| compound | symmetry | system | functional | volume [Å³ per atom] | experiment |
|---|---|---|---|---|---|
| WZ InP | - | +1.6% strain applied along the [1-100] axis | PBE | 26.5 | unstrained InP (F-43m): volume 25.03 Å³/atom (diffraction) |
| Al<sub>4</sub>NPAs<sub>2</sub> | No. 160 | - | r2SCAN | 18.9 | - |
| BaCaNb2O6 | P4/mmm | - | SevenNet-0 (machine-learned potential) | 13.8 | - |
| InGa<sub>2</sub>Sb<sub>3</sub> | No. 36 | - | PBEsol | 30.4 | - |
| FePdCo<sub>2</sub> | No. 139 | -1.2% biaxial strain parallel to (001) | EAM (force field) | 12.3 | - |
| γ-Y<sub>2</sub>Si<sub>2</sub>O<sub>7</sub> | - | -1.5% biaxial strain parallel to (001) | PET-OMat-S (machine-learned potential) | 13.0 | unstrained Y2Si2O7 (C2/m): volume 12.91 Å³/atom (100 K, diffraction) |
| SnGe2Se3 | C2/m | at 6 GPa | PBE | 22.3 | - |
| Fe<sub>7</sub>Pt | No. 65 | - | EAM (force field) | 11.5 | - |
| VSi<sub>2</sub> | No. 139 | - | LDA | 12.3 | VSi2 (P6422): volume 12.82 Å³/atom (diffraction) |
| ordered Mg<sub>0.5</sub>Zn<sub>0.5</sub>O | No. 8 | P3m1-type ordering | SevenNet-0 (machine-learned potential) | 12.3 | - |
| RuCo2IrSi8 | Pmmm | - | r²SCAN+rVV10 | 13.6 | - |
| TiNb3Rh6Al2 | P-3m1 | - | r2SCAN | 15.1 | - |
| NbN | No. 225 | - | revPBE | 11.0 | volume 10.52 Å³/atom (diffraction) |
| Sc<sub>4</sub>BN<sub>5</sub> | No. 12 | - | r²SCAN+rVV10 | 10.4 | - |
| Ge2SnTiO6 | P4/mmm | - | PBE | 12.6 | - |
| CaTiN<sub>2</sub> | No. 187 | - | SevenNet-l3i5 (machine-learned potential) | 13.9 | CaTiN2 (Pmmn): volume 13.41 Å³/atom (293 K, diffraction) |
| MnHfO<sub>3</sub> | No. 62 | - | PBE+U | 12.0 | - |
| WTiSi2 | Pmc21 | -0.75% uniaxial strain along [010] | PET-OMat-S (machine-learned potential) | 14.4 | - |
| Ba<sub>2</sub>CaTi<sub>3</sub>O<sub>9</sub> | No. 123 | +1.5% biaxial strain parallel to (001) | rigid-ion Morse (force field) | 12.5 | - |
| ZnSiN<sub>2</sub> | No. 156 | - | LDA | 10.2 | - |
| ordered Mg<sub>0.5</sub>Zn<sub>0.5</sub>Te | No. 160 | - | PBEsol | 30.6 | - |
| ordered Hf<sub>0.5</sub>Ti<sub>0.5</sub>S<sub>2</sub> | No. 10 | - | r²SCAN+rVV10 | 20.8 | - |
| ordered Hf<sub>0.25</sub>Zr<sub>0.75</sub>O<sub>2</sub> | No. 115 | -1.5% biaxial strain parallel to (001) | PET-OMat-S (machine-learned potential) | 11.2 | - |
| Ru3Sb | Pm-3m | - | PBE | 15.4 | - |